With r²SCAN, we obtain for NiCa2H5 (#31) an enthalpy of formation of -0.54 eV/atom.
With r²SCAN, we obtain for Pt2IrNi4Nb3 (#12) a shear modulus G of 82 GPa and a Young's modulus of elasticity of 220 GPa.
With r²SCAN, we obtain for MnB4 (#14) (spin polarisation off) a volume per atom of 7.2 Å3/atom. Measurements on MnB4 (C2/m) find a volume of 7.33 Å³/atom (diffraction).
With r²SCAN, we obtain for BPN2F2 (#4) a ρ_calc of 2.63 g cm⁻³, an energy above the convex hull of competing phases of 57 meV atom⁻¹ and a cohesive energy of 5.16 eV/atom.
Calculations on Mn2LiO4 (#10) with r2SCAN+U yield a ρ_calc of 4.19 g cm⁻³ and an energy above the convex hull of competing phases of 48 meV atom⁻¹. When Mn2LiO4 (spinel, Fd-3m) is measured, the density is 4.2 g/cm³ (theoretical (X-ray) density).
With r²SCAN, we obtain for Tc2PbBaO6 (#225) a magnetic moment of 0.00 μ_B/atom.
Calculations on Mo3NaTe3 (#176) with r2SCAN+rVV10 yield an enthalpy of formation of -0.49 eV/atom.
With r2SCAN+U, we obtain for IrNiSr2O6 (#148) a volume per atom of 12.2 Å3/atom.
With r2SCAN+D4, we obtain for orthorhombic GeS a volume per atom of 21.3 Å3/atom. In experiments on it, the volume is 20.48 Å³/atom (diffraction).
With r²SCAN, we obtain for Ni2YLaP2 (#164) a shear modulus G of 59 GPa and a Young's modulus of elasticity of 153 GPa.
Calculations on Bi4Cd3K2 (#64) with r2SCAN+rVV10 yield a volume per atom of 30.6 Å3/atom.
With GGA-PBE, we obtain for MnMg2LiO4 (#64) a magnetic moment of 0.00 μ_B/atom.
Calculations on RuInNi2O6 (#146) (start: HSE06) with DFT (HSE06) yield a bandgap of the HSE06 calculation used as input to G0W0 of 1.79 eV.
Calculations on fergusonite NbYO4 (#15) with r2SCAN+U yield a theoretical electronic band gap of 4.14 eV. Measurements on NbYO4 (C2/c) find a band gap of 4.56 eV (monoclinic fergusonite, powder, 300 K, diffuse reflectance).
Calculations on rutile CrO2 (element: Li) with r2SCAN+U yield an average binding energy Eb of Li in the voids of the host lattice of 3.00 eV/atom, an average Li intercalation voltage of 3.00 V, a ΔV/V0 on Li insertion of 16.7 %, a number of Li atoms inserted per formula unit of 1 and an E_hull of the Li-filled phase (that phase excluded from the hull) of 101 meV atom⁻¹.
Calculations on CoNa2S2 (#72) with HSE yield a theoretical electronic band gap of 3.34 eV.
Calculations on Tb2RuGe2 (C2/m) with GGA-PBE yield a ρ_calc of 8.91 g cm⁻³, an energy above the convex hull of competing phases of -5 meV atom⁻¹ and a density of states at the Fermi energy of 0.64 per eV per atom.
With r²SCAN, we obtain for Sn2AuAs2 (#166) a magnetic moment of 0.00 μ_B/atom.
Calculations on FeBr2·2H2O (#8) with r2SCAN+U+rVV10 yield a site magnetic moment (max.) of 3.41 μB, a magnetic polarization J of 0.00 T and an energy by which FM order is favored over the best competing order of -33.7 meV per magnetic atom.
Calculations on cubic EuCl2 with r2SCAN+U, with Eu²⁺ and U = 5 eV yield an energy gap Eg including the 4f states at the r2SCAN+U level of 3.63 eV.
Calculations on MnBeSiO4 (#7) with GGA-PBE yield a site magnetic moment (max.) of 3.99 μB, a magnetic polarization J of 0.00 T and an energy by which FM order is favored over the best competing order of -17.1 meV per magnetic atom.
Calculations on InAgS2 (#166) with r2SCAN+rVV10 yield a ρ_calc of 6.07 g cm⁻³, an energy above the convex hull of competing phases of 5 meV atom⁻¹ and a cohesive energy of 3.54 eV/atom. Experimentally, InAgS2 (chalcopyrite, I-42d) has a density of 5 g/cm³ (low-temperature form).
With r²SCAN, we obtain for Mg3Ni4O8 (R-3m) a ρ_calc of 5.06 g cm⁻³, an energy above the convex hull of competing phases of 8 meV atom⁻¹ and a cohesive energy of 4.97 eV/atom.
With GGA-PBE, we obtain for TmZrPd4Sn2 (P4/mmm) a bulk elastic modulus of 124 GPa.
Calculations on CoSr2O4 (#12) with r2SCAN+U yield an energy above the convex hull of competing phases of 13 meV atom⁻¹.
Calculations on VKCl3 (#194) (double counting: following, kelvin: 600) with PBEsol+DMFT at 600 K yield a magnetic-ion contribution to the states at the poorer edge of that gap of 87 %.
With GGA-PBE, we obtain for CoFeMoP (#121) a volume per atom of 12.2 Å3/atom.
Calculations on TiLaSrO4 (#63) with r²SCAN yield a magnetic moment of 0.00 μ_B/atom.
With HSE, we obtain for MnCN2 (#194) an enthalpy of formation of -0.28 eV/atom.
With r2SCAN+rVV10, we obtain for Tl2SeBr4 (I4/mmm) a theoretical electronic band gap of 1.43 eV.
Calculations on Nb2CaO4 (#7) with HSE yield a theoretical smallest direct band-gap energy Eg,dir of 2.48 eV.
Calculations on Be4Fe8Th (#139) with r²SCAN yield an enthalpy of formation of -0.04 eV/atom.